Simulation summary

Within r²SCAN+SOC, In3Te in R-3m is found to have a volume of 29.5 Å³/atom.

tetragonal Ag-Cu compound Ag7Cu3 in P4/mmm, No. 123 was studied in PET-OMAD-S (machine-learned potential), where its volume equals 15.0 Å³/atom.

Within AM05, trigonal NaCuBrI in P3m1, No. 156 is found to have a volume of 31.4 Å³/atom.

tetragonal Hf-Sc-Ru-Ga compound Hf5ScRu4Ga2 in I4/mmm, No. 139 was studied in PET-OMAD-S (machine-learned potential), where its volume equals 16.9 Å³/atom.

Within PBEsol, monoclinic titanium niobium silicide TiNbSi4 in C2/m, No. 12 is found to have a volume of 14.3 Å³/atom.

Within r2SCAN, rhombohedral Co-Cu compound Co5Cu2 in R-3m, No. 166 is found to have a volume of 11.0 Å³/atom.

Within PBEsol, CuAg3Hg2Sn2S4Se4 in P1 is found to have a volume of 24.7 Å³/atom.

monoclinic titanium chromium manganese oxide TiCr2MnO8 in Cm, No. 8 was studied in HSE06, where its volume equals 11.0 Å³/atom.

HfZr2N in R-3m was studied in r2SCAN, where its volume equals 17.9 Å³/atom.

orthorhombic Ti-Ta-Mo compound TiTaMo2 in Cmcm, No. 63 was studied in r2SCAN, where its volume equals 16.2 Å³/atom.

Within PBEsol, rhombohedral Sr-Ca-Bi compound SrCa8Bi6 in R-3, No. 148 is found to have a volume of 34.7 Å³/atom.

orthorhombic La-Pd-Zn compound LaPd2Zn2 in Fmmm, No. 69 was studied in HSE06, where its volume equals 19.8 Å³/atom.

Within PBEsol, orthorhombic BiSb3Te6 in Imm2, No. 44 is found to have a volume of 31.1 Å³/atom.

rhombohedral yttrium indium selenide YInSe3 in R3c, No. 161 was studied in PET-MAD-S 1.6+D3(BJ) (machine-learned potential), where its volume equals 27.1 Å³/atom.

monoclinic titanium cobalt selenide TiCo2Se3 in P21/m, No. 11 was studied in rVV10, where its volume equals 19.4 Å³/atom.

tetragonal ordered NbW0.5Mo0.5 in P4/mmm, No. 123 was studied in PET-OMat-S (machine-learned potential), where its volume equals 17.0 Å³/atom.

Within MACE-MPA-0 (machine-learned potential), triclinic ordered MgHf0.5Ti0.5P2 in P-1, No. 2 is found to have a volume of 17.9 Å³/atom.

monoclinic sodium hafnium oxide NaHf3O6 in Cm, No. 8 was studied in r2SCAN, where its volume equals 12.4 Å³/atom.

Within MACE-MPA-0 (machine-learned potential), dhcp FeH is found to have a volume of 6.6 Å³/atom.

Within r2SCAN, rhombohedral Y-Cu-Zn-Ga compound Y4CuZn2Ga in R-3m, No. 166 is found to have a volume of 22.2 Å³/atom.

Cd2ZnS3 in Pmn21 was studied in HSE06, where its volume equals 23.5 Å³/atom.

monoclinic ordered In0.5Ga0.5S0.25Se0.75 in Pm, No. 6 was studied in PBEsol+D3(BJ), where its volume equals 25.0 Å³/atom.

orthorhombic InB2As3 in Imm2, No. 44 was studied in r2SCAN, where its volume equals 17.7 Å³/atom.

Within PBEsol, monoclinic ordered CdAl0.5Ga0.5BiTe in Pm, No. 6 is found to have a volume of 32.8 Å³/atom.

orthorhombic ordered RhMo0.5W0.5O5 in Pmm2, No. 25 was studied in MACE-MPA-0 (machine-learned potential), where its volume equals 12.0 Å³/atom.

Within PET-MAD-S 1.6 (machine-learned potential), rhombohedral Sr-Mg-Zn-In compound SrMg2Zn2In2 in R-3m, No. 166 is found to have a volume of 24.0 Å³/atom.

La2Cu2SO3 in R-3m was studied in MACE-MPA-0 (machine-learned potential), where its volume equals 21.5 Å³/atom.

Within PBEsol, hexagonal Y-Cu-Al compound YCuAl in P-62m, No. 189 is found to have a volume of 18.6 Å³/atom.

ZnTa2O6 in P42/mnm was studied in PET-OMat-S (machine-learned potential), where its volume equals 11.9 Å³/atom. Experimentally, ZnTa2O6 (Pbcn) has a volume of 11.32 Å³/atom (diffraction).

Within r²SCAN+SOC, tetragonal W-Mo compound W2Mo5 in I4/mmm, No. 139 is found to have a volume of 15.7 Å³/atom.

Within r2SCAN, wurtzite-stannite Cu2ZnGeS4 is found to have a volume of 18.5 Å³/atom.

Within MACE-MPA-0 (machine-learned potential), cubic beryllium mercury sulfide Be3HgS4 in P-43m, No. 215 is found to have a volume of 17.1 Å³/atom.